First-principles data

According to revPBE0, GaSc2Al3N6 (P3m1) has a calculated E_g^dir of 3.308 eV.
According to AM05, ZrTi3Zn2N2 (Pm) has a calculated bandgap of 0.00 eV.
At the SCAN+rVV10 level, ordered Hf0.5Ti0.5S2 (P-3m1) (biaxial ε_∥ = +2.4%, (0001) plane) shows an elastic strain energy of 12.04 meV/atom and an avg. in-plane stress (+ = tension) of 3.922 GPa.
According to HSE06, ordered LiSr0.5Ca0.5Bi (P-3m1) has a calculated E_g^dir of 1.157 eV.
At the r2SCAN+D3(BJ) level, TaBiO5 (P4/n) shows a formation enthalpy of -1.81 eV/atom.
According to TM, delafossite AgAlO2 (R-3m) (+2.4% biaxial strain in the (10-10) plane, other dimensions held) has an elastic strain energy of 16.61 meV/atom and an avg. in-plane stress (+ = tension) of 9.772 GPa.
According to HSE06, Gd2MnNi2 (Immm) (remark: doubtful: it relaxed to a cell whose proportions differ from the given one's by over 8%) has a volume per atom of 19.9 Å^3/atom.
At the r2SCAN level, N2H8AtCl (F-43m) (3 GPa) shows a volume per atom of 10.9 Å^3/atom.
According to TPSS, cubic MnZrF6 has a formation enthalpy of -3.27 eV/atom.
According to r2SCAN, IrCu2Al (P2/m) has a mean Ir-site bond distance (CN = 12) of 2.643 angstrom.
According to EAM (force field), Ni3Pb (Pm-3m) has a volume per atom of 16.0 Å^3/atom.
As measured, Sr2CuO3 (Immm) has a band gap of 1.5 eV (single-chain cuprate). At the MS-B86bl level, Sr2CuO3 (Immm) shows a calculated bandgap of 0.00 eV.
According to WC, TiTa2Si6 (C222) (remark: doubtful: it includes the strain energy of another functional's geometry) has a formation enthalpy of -0.59 eV/atom.
At the M06-SX level, ordered Hg0.5Zn0.5Se0.75Te0.25 (Cm) shows a calculated E_g^dir of 0.881 eV.
At the PBEsol level, Ba2Al4Si3Ge (P-4m2) shows an electronic density of states near the Fermi level (within about 0.2 eV) of 0.360 states/eV per atom.
According to PBEsol, Li3WO3F3 (R3) (remark: doubtful) has an electron effective mass m* of 5.12 m₀.